DFT (PBEsol) predicts that a (101) thin film of ZrO2 (zirconia) (around 15 angstroms thick, outermost oxygen swapped out for sulfur) has a mean nearest-neighbour (NN) spacing of 2.163 Å, a distance between the outermost atomic planes of 14.66 Å and a shortest interatomic distance between a substituted site and the remainder of the film of 2.529 Å. rev-vdW-DF2 gives a barium atom occupying a strontium lattice site (Ba_{Sr}) in MgCu2-type Pt2Sr (substitution level 1/8) a near-Fermi-level density of states (DOS, window half-width ≈ 0.4 eV) of 0.569 states/eV per atom. PBE+D3(BJ) predicts that Al2B3GaN3P3 (space group P31m) has a calculated highest occupied to lowest unoccupied eigenvalue gap of 0.185 eV. DFT (PBEsol) gives the (001) surface of K2MnF4 (space group I4/mmm) (19.7 Å film) a largest single-site spin moment (m_max) of 4.112 μB. HSE06 hybrid DFT predicts that a two-dimensional (2D) nanosheet of MoS3TeW (remark: doubtful) has an electron affinity (EA) of 5.57 eV. Experiment gives bulk SiC (3C, F-43m) a smallest direct gap of 6.0 eV (298 K). r2SCAN meta-GGA predicts that the (110) surface plane of 3C-silicon carbide (H-terminated 7.7 Å slab) has a calculated lowest direct bandgap of 2.579 eV. PBE+D3 gives a lithium atom occupying a zinc lattice site (Li_{Zn}) in MgTe2Zn (space group R3m) (substitution level 1/7) (remark: doubtful: it includes the strain energy of another functional's geometry) an energy of substitution of -0.05 eV. When CdCr2S4 (Fd-3m) is measured, the volume is 19.05 Å³/atom (diffraction). DFT (PBE) predicts that spinel CdCr2S4 (space group Fd-3m) has a cell volume per atom of 19.6 Å3/atom. DFT (PBE) predicts that a neutral hafnium vacancy (V_{Hf}) (next to 6 C) in CHf2N (space group R-3m) (supercell size: 32 atoms) has a near-Fermi-level density of states (DOS, window half-width ≈ 0.4 eV) of 0.181 states/eV per atom. vdW-DF-cx gives the (11-20) surface plane of As2MgSn (space group R3m) (4.3 Å thick) (remark: doubtful: it includes the strain energy of another functional's geometry) a surface energy of 0.55 J/m^2. PBE+D3(BJ) gives Ga2SeS (space group P3m1) a cell volume per atom of 23.1 Å3/atom. rev-vdW-DF2 predicts that an iron atom occupying a molybdenum lattice site (Fe_{Mo}) (site 2 of 2) in Mo2Te6W (space group P3m1) (substitution level 1/8) has a net magnetic moment of the simulation cell (spin only) of 2 μB and a largest single-site spin moment (m_max) of 1.962 μB. PW91 predicts that the (11-20) surface plane of Co2Ge2Ni (space group P3m1) (5.7 Å thick) (remark: doubtful: it includes the strain energy of another functional's geometry) has a surface energy of 1.51 J/m^2. MACE-MPA-0+D3(BJ) (machine-learned potential) predicts that a titanium atom occupying an indium lattice site (Ti_{In}) (next to 2 As and 2 Sb) in Al2AsIn2Sb3 (space group Pmm2) (substitution level 1/8) has an energy of substitution of 0.69 eV. DFT (PBEsol) gives the (010) surface plane of C2GeSi2Sn (space group Cm) (7.0 Å thick) (remark: doubtful: it includes the strain energy of another functional's geometry) a surface energy of 1.41 J/m^2. DFT (PBEsol) predicts that Ge3Si4Sn (space group Pm) has a ΔE_mix vs. Pm SiGe and Pm SiSn of 13.49 meV per atom. As measured, bulk AlN (wurtzite, P63mc) has a band gap of 6.2 eV (298 K). HSE06 hybrid DFT predicts that the (001) surface plane of rock salt aluminum nitride (8.1 Å thick) has a calculated band gap E_g of 4.31 eV. LAK predicts that the (100) surface plane of tetragonal germanium dioxide (11.1 Å thick) has an ionisation energy of 8.93 eV. DFT-LDA gives Ge2HfO8Sn (space group P2/m) (remark: doubtful: it includes the strain energy of another functional's geometry) a ΔE_f of -2.46 eV atom⁻¹. DFT (PBE) predicts that a neutral arsenic vacancy (V_{As}) in As2CaMg2 (space group P-3m1) (supercell size: 30 atoms) (remark: doubtful) has a calculated maximum gap around the Fermi energy of 1.157 eV. r2SCAN meta-GGA gives Cd4HfO8Sn (space group P2/m) (remark: doubtful: it includes the strain energy of another functional's geometry) a ΔE_f of -1.97 eV atom⁻¹. DFT (PBE) predicts that a neutral Te vacancy (site 2 of 4) in HfGeTe4 (space group Cmc21) (36-atom cell, from the pure elements) (remark: doubtful: it includes the strain energy of another functional's geometry) has a formation energy E_f of 0.11 eV. As measured, NiSi2 (Fm-3m) has a work function of 5.03 eV. DFT (PBEsol) predicts that the (110) surface plane of CaF2-type nickel disilicide (7.6 Å thick) has a workfunction of 4.67 eV. DFT (PBEsol) gives AlInS3 (space group P63/mmc) a unit-cell parameter a of 3.937 Å and a cell parameter along the c axis of 15.21 Å. HSE06 hybrid DFT predicts that the (100) surface of SnSi2Ge3 (space group I-4m2) (4.0 Å film, hydrogen-capped) has an ionisation energy of 5.09 eV. MACE-MPA-0 (machine-learned potential) gives TaSi3C4 (space group P-43m) a cell volume per atom of 11.4 Å3/atom. DFT (PBE) predicts that the (100) surface plane of CoB (cobalt monoboride) (space group Pnma) (10.3 Å thick) has a workfunction of 4.31 eV. SevenNet-0 (machine-learned potential) gives In2AlGa3N6 (space group P1) a compression modulus of 163 GPa. DFT (PBE) gives the (001) surface plane of PdPtS2Se2 (space group P21/c) (5.6 Å thick) (remark: doubtful: it includes the strain energy of another functional's geometry) a surface energy of 0.15 J/m^2. DFT (PBE) predicts that the (110) surface plane of diamond cubic tin (H-terminated 11.8 Å slab) has an excess energy per unit surface area vs. the bulk and free H2 molecules of 0.472 J/m^2. DFT (PBEsol) predicts that the (110) surface of HfZrN2 (space group P4/mmm) (6.8 Å film) has a surface energy of 1.67 J/m^2. DFT (PBE) gives a silicon atom occupying a thallium lattice site (Si_{Tl}) in InLa2Li4Tl (space group R-3m) (substitution level 1/4) a unit-cell parameter a of 5.001 Å, a cell parameter along the c axis of 24.51 Å, an average distance from the impurity site to the 8 nearest atoms of 3.021 Å and a ΔV/V (per-atom volumes) of -2.321 %.